Simulation summary

Within HSE12, C2NaS2 (C2/m) is found to have a calculated smallest direct gap of 2.191 eV. Within PBEsol, CaMoAsO6 (P312) (remark: doubtful) is found to have an elastic constant C44 of 39.51 GPa, a Poisson's ratio (Hill average) of 0.306, a longitudinal speed of sound in a polycrystal of 6.109 km/s, a transverse speed of sound in a polycrystal of 3.230 km/s and an elastic Debye temperature of 465.2 K. Within LDA, BrNTh (P4/nmm) (biaxial ε∥ = -1%, (001) plane) (remark: doubtful: it relaxed to a cell whose proportions differ from the given one's by over 8%) is found to have an energy relative to the unstrained cell of 2.138 meV/atom and a mean in-plane stress, positive in tension of -1.700 GPa. Within GLLB-SC, CMgN2 (R-3m) is found to have a calculated band gap of 6.3 eV. Within PBEsol, Cd4ZnS4Se (R3m) (+3.6% biaxial strain in the (0001) plane, other dimensions held) is found to have an energy relative to the unstrained cell of 25.52 meV/atom and a mean in-plane stress, positive in tension of 4.348 GPa. Ga3N5Y2 (Imm2) was studied in PET-MAD-S 1.6 (machine-learned potential) (remark: without LO-TO splitting), where its top optical phonon equals 757 cm⁻¹. ordered Ge0.5Si0.5C (P-6m2) (uniaxial strain ∥ [11-20]: -0.5%) was studied in PBEsol on HSE06 bands with spin–orbit coupling, where its electron mobility at 300 K (mean over directions) equals 168.3 cm²/(V s), its electron mobility at 300 K (along the stress) equals 230.5 cm²/(V s), its electron mobility at 300 K (across the stress, on average) equals 137.3 cm²/(V s), its hole mobility at 300 K (mean over directions) equals 65.54 cm²/(V s), its hole mobility at 300 K (along the stress) equals 91.75 cm²/(V s) and its hole mobility at 300 K (across the stress, on average) equals 52.44 cm²/(V s). CuHf2P3 (P-4m2) was studied in r2SCAN, where its density equals 8.661 g/cm³, its mean distance to the nearest neighbour equals 2.582 Å, its lattice constant a equals 3.554 Å, its lattice constant c equals 7.795 Å and its mean distance from the P site to its first shell of neighbours equals 2.648 Å. SeZn (P3m1) was studied in CHGNet 0.3.0+D3(BJ) (machine-learned potential), where its lowest optical phonon at the zone centre (negative if imaginary) equals 15.09 cm⁻¹. Within PET-OMat-S (machine-learned potential), CdIn2Se2Te2 (C2) (remark: without LO-TO splitting) is found to have a top optical phonon of 186 cm⁻¹. Bi2Ca2Cd (Cmc21) (fixed Sr2CdBi2 cell) was studied in r2SCAN (remark: without LO-TO splitting), where its top optical phonon equals 175 cm⁻¹. Within rVV10, GaIn5S3Se3 (P3m1) (biaxial ε∥ = +1.5%, (0001) plane) is found to have a lowest optical phonon at the zone centre (negative if imaginary) of 17.05 cm⁻¹. Within PBEsol, H2I4KTl (I422) (remark: doubtful) is found to have a mean electron mass of 0.33 electron masses. BiLu3O6Sb2 (C2/m) was studied in optB86b-vdW (remark: doubtful: it includes the strain energy of another functional's geometry), where its energy of mixing from LuBiO2 and LuSbO2 in the R-3m structure equals -0.342 meV/atom. O5SnW (Amm2) (fixed IrWO5 cell) was studied in HSE06 (remark: doubtful), where its calculated band gap equals 0.8 eV. Within LDA, Ag2LaAs2 (P-3m1) (on the lattice of Mg2LaAs2) is found to have a density of states within about 0.2 eV of the Fermi level of 0.592 states/eV per atom. In the lab, unstrained SZn (wurtzite 2H, P63mc) shows a density of 4.09 g/cm³ (X-ray density). In the lab, unstrained SZn (wurtzite, P63mc) shows a = 3.81, c = 6.23 Å. wurtzite SZn (biaxial ε∥ = +2%, (10-10) plane) was studied in r2SCAN, where its lattice constant c equals 6.370 Å, its density equals 4.037 g/cm³, its mean distance to the nearest neighbour equals 2.342 Å, its shortest distance from Zn to its first shell of neighbours equals 2.342 Å, its longest distance from Zn to its first shell of neighbours equals 2.367 Å and its strain normal to the (10-10) plane equals -1.566 %. Within r2SCAN, IrPZr (F-43m) (remark: without LO-TO splitting) is found to have a top optical phonon of 254 cm⁻¹. Within HSE06, Mg2ZnO3 (P3m1) is found to have a calculated band gap of 3.6 eV. As measured, Cs2TlCl5 (Pnma) has a volume of 32.49 Å³/atom (diffraction). Cs2TlCl5 (I4mm) was studied in AM05, where its volume equals 39 Å³ per atom. Within PET-OMAD-S+D3(BJ) (machine-learned potential), Bi3O2S3 (I4/mmm) (uniaxial strain ∥ [100]: +1.5%) (remark: without LO-TO splitting) is found to have a top optical phonon of 526 cm⁻¹. Within CHGNet 0.3.0 (machine-learned potential), phase III KNO3 (+1% biaxial strain in (10-10), no Poisson relaxation) is found to have an energy relative to the unstrained cell of 0.358 meV/atom and a mean in-plane stress, positive in tension of 0.312 GPa. CaAsPN4 (Cc) was studied in r2SCAN, where its mean distance from P to its 4 nearest neighbours equals 1.650 Å and its mean distance from As to its 4 nearest neighbours equals 1.783 Å. Within HSE06, C5NbVW3 (P3m1) is found to have a calculated band gap of 0.0 eV.